DFT results

Calculations on YGaSe₂ (#166) with WC yield a hole mass (harmonic mean over directions) of 0.209 m_e. With r²SCAN+D3(BJ), we obtain for ordered HfSe₁.₂₅Te₀.₇₅ (#6) a mean spacing of the layers of 6.528 Å. Calculations on lithium metagallate (#160) with MACE-MPA-0 (machine-learned potential) yield a volume of 11.3 Å³ per atom. Experimentally, LiGaO2 (Pna21) has a volume of 10.75 Å³/atom (diffraction). With r²SCAN+D3(BJ)+SOC, we obtain for the (101) surface of Ti3Bi (I4/mcm) (11.8 Å film) (remark: doubtful: it includes the strain energy of another functional's geometry) a surface energy of 1.74 J/m².